Computed values

With r2SCAN meta-GGA, we obtain for Ge7Si6C [R3m] (pressurized to 8 GPa) a calculated E_gap of 0.0 eV.

With HISS, we obtain for MgNb2C (magnesium niobium carbide) [R3m] a calculated E_gap of 0.0 eV.

Calculations on HgPb4SSe4 [I4/m] with DFT (PBEsol) yield a calculated E_gap of 0.0 eV.

With r²SCAN0, we obtain for orthorhombic bismuth selenide [Pnma] a calculated E_gap of 2.4 eV. In the lab, Bi2Se3 (tetradymite, R-3m) shows a band gap of 0.27 eV (298 K).

Calculations on IrGe4 [P3121] (-4.5% biaxial strain in the (0001) plane, other dimensions held) with N12 yield a calculated E_gap of 0.0 eV.

Calculations on intermetallic BaMg6Ag4 [P-6m2] with DFT (PBEsol) yield a calculated E_gap of 0.0 eV.

With HSE06+D3, we obtain for C6H12S2 [P-1] a calculated E_gap of 3.4 eV.

With r2SCAN meta-GGA, we obtain for RbCeS2 (rubidium cerium sulfide) [R-3m] (+4.5% shear deformation between [11-20] and [0001]) a calculated E_gap of 0.9 eV.

With B1WC, we obtain for Ga2AlN2P [Imm2] ((010) biaxial strain, ε_∥ = +1%, ε_⊥ = 0) a calculated E_gap of 1.1 eV.

With BEEF-vdW, we obtain for Y4Si5Ge [C2/m] a calculated E_gap of 0.0 eV.

With mBEEF, we obtain for IrAlF6 (iridium aluminum fluoride) [R-3] a calculated E_gap of 2.8 eV.

Calculations on Li2MgNi3H9 (lithium magnesium nickel hydride) [P-3m1] (under biaxial strain of +1.5% in the (0001) plane) with HSE06 hybrid DFT yield a calculated E_gap of 0.0 eV.

With HSE06 hybrid DFT, we obtain for KAgO2 [Pmmm] (-2% biaxial strain in the (001) plane) a calculated E_gap of 2.4 eV.

Calculations on 1T-titanium diselenide ([11-20] axis strained uniaxially by +0.75%) with HSE06+D3(BJ) yield a calculated E_gap of 0.0 eV. When unstrained TiSe2 (1T, normal state (1x1x1), P-3m1) is measured, the band gap is 0.08 eV (300 K, ARPES).

Calculations on C14H8O2 [P21/c] (pressurized to 1 GPa) with HSE06+D3 yield a calculated E_gap of 3.1 eV.

Calculations on intermetallic Nb4Co3 [P6/mmm] with WC yield a calculated E_gap of 0.0 eV.

With DFT (PBEsol), we obtain for In3AlSb4 [Cm] (remark: doubtful: the gap is so narrow that the bands may be crossed or inverted) a calculated E_gap of 0.1 eV.

With GW (G₀W₀@PBE), we obtain for L12 TiAl3 [Pm-3m] (-3% uniaxial strain along [110]) a calculated E_gap of 0.0 eV. Measurements on unstrained TiAl3 (phase not stated) find a band gap of 0 eV (metallic, no gap).

With HISS, we obtain for A15 Cr3Rh [Pm-3n] (+1.5% shear deformation between [110] and [001]) a calculated E_gap of 0.0 eV. In experiments on unstrained Cr3Rh (A15, Pm-3n), the band gap is 0 eV (a metal, no gap).

With DFT-LDA, we obtain for SnV3S5Te3 [P3m1] a calculated E_gap of 0.0 eV.

With HSE06 hybrid DFT, we obtain for SrCd3Al2 [P6/mmm] (on the lattice of SrAg3Al2) a calculated E_gap of 0.0 eV.

Calculations on TiSTe [P3m1] with BEEF-vdW yield a calculated E_gap of 0.0 eV.

Calculations on intermetallic MgScTa [I4mm] (constrained to the MgScZr lattice) with DFT (PBEsol) yield a calculated E_gap of 0.0 eV.

Calculations on SnGe2SeTe2 [Cm] ([010] axis strained uniaxially by +1.5%) with mBJ yield a calculated E_gap of 0.6 eV.

With DFT (PBEsol), we obtain for ordered Mg0.25Cd0.75O [Pmmm] ((001) biaxial strain, ε_∥ = +3%, ε_⊥ = 0) a calculated E_gap of 0.0 eV.

With MS-B86bl, we obtain for LaIrNbO6 (lanthanum iridium niobium oxide) [P-31c] a calculated E_gap of 0.0 eV.

Calculations on intermetallic Ti2Fe2In [P4/mbm] with DFT-LDA yield a calculated E_gap of 0.0 eV.

Calculations on ordered Hf1.5Zr0.5Ni2GaSb [C2] ([001] axis strained uniaxially by -1.2%) with r2SCAN meta-GGA yield a calculated E_gap of 0.5 eV.

With HSE06 hybrid DFT, we obtain for SbAs3Te6 [P21/m] (under biaxial strain of +1.2% in the (001) plane) a calculated E_gap of 0.7 eV.

With LC-ωPBE, we obtain for calcium ferrite-type CaAl2O4 [Pnma] (at 8 GPa) a calculated E_gap of 12.7 eV.

Calculations on PSeSN3Cl2 [P-1] (on the lattice of VSeSN3Cl2) with r²SCANh yield a calculated E_gap of 1.0 eV.

Calculations on Ti2ReSe2Te4 [P3m1] with DFT (PBEsol) yield a calculated E_gap of 0.0 eV.